Simulation summary

Q: What does r²SCAN give for Zr$_6$PdPb$_2$ in P$\bar{6}$2m?
A: The mean atomic volume is 22.6 Å³ per atom.

Task: estimate the r2SCAN+rVV10 result for KCu$_2$TaS$_4$ in Ama2.
Answer: mean atomic volume 22.9 Å³ per atom

Task: estimate the r²SCAN result for Pd$_2$AgBi in Fm$\bar{3}$m.
Answer: mean atomic volume 18.2 Å³ per atom

Q: What does r²SCAN give for BaNbVO$_6$ in Pc?
A: The mean atomic volume is 13.4 Å³ per atom.

Q: What does r²SCAN give for SrBr$_2$O$_4$ in Fddd?
A: The mean atomic volume is 16.7 Å³ per atom.

Task: estimate the GGA-PBE result for YSb$_7$ in Pm$\bar{3}$m.
Answer: mean atomic volume 30.7 Å³ per atom

Task: estimate the r²SCAN result for RbNaSiO$_3$ in P2$_1$.
Answer: mean atomic volume 15.1 Å³ per atom

Task: estimate the r²SCAN result for CsLuO2 in R-3m.
Answer: mean atomic volume 17.7 Å³ per atom

Q: What does r²SCAN give for CsPd$_4$SiP$_2$ in P4/mmm?
A: The mean atomic volume is 20.3 Å³ per atom.

Q: What does r2SCAN+rVV10 give for LiAuTe in F$\bar{4}$3m?
A: The mean atomic volume is 22.7 Å³ per atom.

Task: estimate the r2SCAN+rVV10 result for WMoO6 in P1.
Answer: mean atomic volume 13.4 Å³ per atom

Task: estimate the r2SCAN+rVV10 result for TaVTe in P4/nmm (treated as non-magnetic).
Answer: mean atomic volume 20.1 Å³ per atom

Q: What does r²SCAN give for GdReMnH$_7$ in R3m?
A: The mean atomic volume is 9.1 Å³ per atom.

Q: What does r2SCAN+rVV10 give for Pb$_5$Bi$_2$S$_8$ in P$\bar{3}$m1?
A: The mean atomic volume is 26.1 Å³ per atom.

Q: What does r²SCAN give for YRhGeH in P$\bar{6}$m2?
A: The mean atomic volume is 15.0 Å³ per atom.

Task: estimate the r²SCAN result for BaMg(O$_2$)$_2$ in I4$_1$/amd.
Answer: mean atomic volume 12.8 Å³ per atom

Task: estimate the r2SCAN+rVV10 result for HfNbB$_3$ in Cmcm.
Answer: mean atomic volume 10.4 Å³ per atom

Q: What does r2SCAN+rVV10 give for Hg$_3$CrO$_6$ in R3m (treated as non-magnetic)?
A: The mean atomic volume is 15.1 Å³ per atom.

Task: estimate the r2SCAN+rVV10 result for Tl$_3$AsS$_3$ in R3m.
Answer: mean atomic volume 26.4 Å³ per atom
Measurements on it find a volume of 26.41 Å³/atom (diffraction).

Task: estimate the GGA-PBEsol result for Ba$_2$PtGa in R3m.
Answer: mean atomic volume 36.5 Å³ per atom

Q: What does r2SCAN+rVV10 give for BiSCl in Pnma?
A: The mean atomic volume is 26.8 Å³ per atom.
Measurements on it find a volume of 25.33 Å³/atom (diffraction).

Task: estimate the r2SCAN+rVV10 result for Sn$_2$GeCl$_6$ in P2$_1$/c.
Answer: mean atomic volume 26.1 Å³ per atom

Q: What does r²SCAN give for TiVB$_4$ in P6/mmm?
A: The mean atomic volume is 8.1 Å³ per atom.

Task: estimate the r²SCAN result for PdHg2 in Fm-3m.
Answer: mean atomic volume 22.1 Å³ per atom

Task: estimate the r2SCAN+rVV10 result for Ti$_5$AlC$_3$H in P3m1.
Answer: mean atomic volume 11.7 Å³ per atom

Task: estimate the r2SCAN+D4 result for Cu$_3$I$_4$ in P$\bar{4}$3m.
Answer: mean atomic volume 29.4 Å³ per atom

Task: estimate the r²SCAN result for Ca2MgPd2 in C2/m.
Answer: mean atomic volume 23.5 Å³ per atom

Task: estimate the r²SCAN result for NaAu$_4$InGa$_3$ in C2.
Answer: mean atomic volume 22.0 Å³ per atom

Task: estimate the r²SCAN result for w-BN.
Answer: mean atomic volume 5.9 Å³ per atom
Experimentally, BN (F-43m) has a volume of 5.91 Å³/atom (diffraction).

Q: What does r²SCAN give for SrRh$_2$Ga$_2$ in I4/mmm?
A: The mean atomic volume is 19.2 Å³ per atom.

Task: estimate the r2SCAN+U result for CrTiO$_3$ in Pna2$_1$.
Answer: mean atomic volume 9.9 Å³ per atom

Task: estimate the r2SCAN+D4 result for MoAsTe in R$\bar{3}$m.
Answer: mean atomic volume 22.3 Å³ per atom